{"formula": "Mg4In4Sn", "sg": "Cm", "xc": "r²SCAN", "volume [Å³ per atom]": 23.6}
{"formula": "C20H24N4O10", "sg": "P-1", "case": "at 1.5 GPa", "experiment": "C20H24N4O10 (P-1) at ambient pressure: volume = 9.40 Å³/atom (90 K, diffraction)", "xc": "rVV10", "remark": "doubtful: the cell isn't fully relaxed", "volume [Å³ per atom]": 8.5}
{"formula": "MgTe₂O₅", "sg": "C2/c", "experiment": "MgTe2O5 (Pbcn): volume = 14.44 Å³/atom (295 K, diffraction)", "xc": "r²SCAN", "volume [Å³ per atom]": 14.2}
{"formula": "HoFe₃B₂", "sg": "P6/mmm", "xc": "PBEsol", "volume [Å³ per atom]": 10.6}
{"formula": "Pb₃Au₂Zn₂P₄", "sg": "P-3m1", "xc": "PBEsol", "volume [Å³ per atom]": 21.1}
{"formula": "Rb3CrO8", "sg": "I-42m", "xc": "vdW-DF2", "volume [Å³ per atom]": 16.8}
{"formula": "FePtPd₃Cu₃", "sg": "Pmm2", "xc": "r²SCAN", "volume [Å³ per atom]": 13.6}
{"formula": "Ta₃Nb₄Co₆", "sg": "R-3m", "case": "(0001) in-plane biaxial strain of +1.5%", "xc": "r²SCAN", "volume [Å³ per atom]": 14.3}
{"formula": "Co6CAs2", "sg": "P-31m", "case": "at 10 GPa", "xc": "PBEsol", "volume [Å³ per atom]": 10.8}
{"formula": "In3GaTeSe2S", "sg": "Cm", "case": "Cm order with 50% unlike pairs", "xc": "HSE06+D3", "volume [Å³ per atom]": 29.6}
{"formula": "Co4Fe3Ni", "sg": "P-4m2", "xc": "r²SCAN", "volume [Å³ per atom]": 11.2}
{"formula": "C₅H₁₀CdN₄O₄S₂", "sg": "P2₁2₁2₁", "case": "at a pressure of 2 GPa", "xc": "HSE06+D3(BJ)", "volume [Å³ per atom]": 10.0}
{"formula": "LaYAl₂O₆", "sg": "Imm2", "case": "+0.8% strain applied along the [100] axis", "xc": "PET-OMat-S (machine-learned potential)", "volume [Å³ per atom]": 10.9}
{"formula": "RbAlP", "sg": "C2/m", "case": "-0.8% strain applied along the [010] axis", "xc": "r²SCAN", "volume [Å³ per atom]": 25.8}
{"formula": "AcFeO6Cl", "sg": "P312", "xc": "SevenNet-0 (machine-learned potential)", "volume [Å³ per atom]": 13.4}
{"formula": "La₂Cu₄P₃", "sg": "I-4m2", "xc": "HISS+SOC", "volume [Å³ per atom]": 18.2}